Computed values

Q: What does PET-OMat-S (machine-learned potential) give for trigonal Al₃In₃N₂As₄ (space group P3m1) (at 1.5 GPa)?
A: The volume per atom is 21.2 Å³/atom.

Task: estimate the PW91 result for orthorhombic MoNbHf₂Si₄ (space group Pmmm) (remark: doubtful: it includes the strain energy of another functional's geometry).
Answer: formation enthalpy -0.26 eV/atom

Task: estimate the r²SCAN+SOC result for tetragonal CdKSb (space group P4/nmm) (-1.5% uniaxial strain along [110]).
Answer: volume per atom 32.0 Å³/atom

Task: estimate the PBEsol result for rhombohedral AlInO₃ (space group R32) (remark: without LO-TO splitting).
Answer: highest phonon wavenumber at q = 0 (without LO–TO splitting) 678 cm-1

Task: estimate the PET-OMAD-S (machine-learned potential) result for In4AsSb3 (space group P-4m2) (at 3 GPa).
Answer: volume per atom 31.0 Å³/atom

Task: estimate the HSE06@PBE result for β-gallium(III) selenide (-2.25% biaxial strain in the (001) plane).
Answer: calculated band gap 2.02 eV
In experiments on unstrained Ga2Se3 (β, Cc), the band gap is 1.96 eV (300 K, indirect, electroabsorption).

Task: estimate the rev-vdW-DF2 result for trigonal Ga₃N₂Sb (space group P3m1) (+2.25% biaxial strain in the (0001) plane).
Answer: volume per atom 17.3 Å³/atom

Q: What does PBE+D3 give for a free-standing 2D crystal of gold(I) chloride (-0.5% biaxial strain in its plane)?
A: The strain energy per atom is 0.290 meV per atom and the avg. in-plane σ2D (tension > 0) is -0.088 N/m.

Task: estimate the LDA result for orthorhombic nickel monosilicide (space group Pmmn) (-1.5% uniaxial strain along [100]).
Answer: volume per atom 10.9 Å³/atom
Experiment gives unstrained NiSi (Pnma) a volume of 12.09 Å³/atom (diffraction).

Q: What does LDA give for a free-standing 2D crystal of PtSnS₂Se₂ (+2% uniaxial strain in its plane, at right angles to a shortest lattice vector) (remark: doubtful)?
A: The EA is 4.83 eV.

Q: What does r2SCAN give for orthorhombic ZrAg₂SrSe₄ (space group Cmm2) (remark: doubtful: it relaxed to a cell whose proportions differ from the given one's by over 8%)?
A: The compression modulus is 45 GPa.

Q: What does PET-OMat-S (machine-learned potential) give for trigonal Zn₃CdS₄ (space group P3m1) (-2.4% uniaxial strain along [1-100])?
A: The strain energy per atom is 2.915 meV per atom and the σ (uniaxial, tension positive) is -1.782 GPa.

Q: What does LDA give for omega-phase titanium (-0.5% uniaxial strain along [11-20])?
A: The density of states within about 0.2 eV of the Fermi energy is 1.032 states/eV per atom and the Fermi velocity averaged over the Fermi surface is 2.226 10⁵ m/s.

Q: What does PBE give for a sheet of CrCl3 (+3% biaxial strain in its plane)?
A: The magnetic moment is 0.75 μB per atom.

Q: What does PBE give for wurtzite CuCl (space group P63mc)?
A: The lowest zone-centre optic mode frequency (negative when imaginary) is 35.45 cm-1.

Q: What does r2SCAN give for tetragonal AlScLa₂O₆ (space group P4/mmm)?
A: The CBM effective mass is 0.60 mₑ.